| crystal | symmetry | case | measured | functional | result |
|---|---|---|---|---|---|
| Sr$_{2}$Mo$_{2}$NO$_{5}$ | P4/mmm, no. 123 | - | - | PBEsol+DMFT | largest lasting moment of a d shell in the paramagnet 0.214 μB; largest instantaneous moment of a d shell 1.671 μB; mass enhancement of the quasiparticles 1.259 |
| CaYSe2 | P4/mmm | - | - | PBEsol | density 5.003 g/cm³; mean distance to the nearest neighbour 2.874 Å; lattice constant a 4.071 Å; lattice constant c 5.748 Å; shortest distance from Y to another atom 2.874 Å |
| Hg3ZrSe2Br6 | P21/c | - | - | PBEsol | mean electron mass 0.77 electron masses |
| V$_{2}$MoO$_{6}$ | P-31m, no. 162 | +1.2% (0001) biaxial strain | - | HSE06 | net moment 0.44 μB per atom |
| silicon-III | - | +3.6% uniaxial strain parallel to [001] | unstrained Si (Ia-3): volume = 18.26 Å³/atom (diffraction) | r2SCAN | volume 18.8 Å³ per atom |
| Cd5Mg2Se2Te5 | R3m | - | - | SevenNet-l3i5+D3(BJ) (machine-learned potential) | lowest optical phonon at the zone centre (negative if imaginary) 16.00 cm⁻¹ |
| NaCdF3 | R3c | -1% uniaxial strain along [11-20] | - | r2SCAN | onset of strong absorption (10 per μm) 5.625 eV; reflectance at 589 nm 3.433 %; refractive index at 589 nm 1.455; extinction coefficient at 589 nm 0.000; refractive index at 193 nm 1.617; extinction coefficient at 193 nm 0.260 |
| Mg$_{2}$CdZnO$_{4}$ | P3m1, no. 156 | - | - | r2SCAN+D4 | lowest optical phonon at the zone centre (negative if imaginary) 49.25 cm⁻¹ |